| Compound | Symmetry | expt. | Functional | Result |
|---|---|---|---|---|
| TlBF4 | Pnma | - | DD-r2SCANH with spin-orbit coupling | calculated band-gap energy 8.7 eV |
| beta-Cu2HgI4 | - | Cu2HgI4 (I-42m): band gap 1.96 eV (film, optical measurement) | HSE | calculated smallest direct gap 1.78 eV |
| beta-CuI | P63mc | CuI (F-43m): band gap 2.95 eV (298 K); CuI (cubic (Td)): band gap 3.12 eV (single crystal, direct) | HSE | calculated smallest direct gap 2.71 eV; calculated band gap with SOC 2.48 eV |
| CsPb4LaF12 | C2 | - | r²SCAN | density ρ 6.78 g/cm^3; formation energy with respect to competing phases 28 meV/atom; E_coh 4.47 eV per atom |